According to GFN1-xTB (tight binding), AlB7N6P2 (Pm) has an atomic volume of 12.0 Å^3/atom.
At the r2SCAN level, trigonal GaBSb2 (P3m1, no. 156) shows an atomic volume of 23.2 Å^3/atom.
At the PBE+D3(BJ) level, trigonal Al4SeS3 (P3m1, no. 156) shows an atomic volume of 22.1 Å^3/atom.
According to PBE, KScNb2O6 (P4/mmm) (at 10 GPa) has an atomic volume of 12.2 Å^3/atom.
According to PET-OMAD-S (machine-learned potential), orthorhombic TaPt2Si (Pmc2_1, no. 26) (uniaxial strain ∥ [001]: +0.75%) has an atomic volume of 15.4 Å^3/atom.
According to r²SCAN+D3(BJ), KI (Fm-3m) (at 4.5 GPa) has an atomic volume of 35.3 Å^3/atom. In the lab, KI (Fm-3m) at ambient pressure shows a volume of 44.09 Å³/atom (diffraction).
At the PBEsol level, monoclinic WTa2C3 (C2/m, no. 12) (pressurized to 5 GPa) shows an atomic volume of 10.5 Å^3/atom.
At the LDA level, tetragonal VGeSi (P4mm, no. 99) shows an atomic volume of 13.2 Å^3/atom.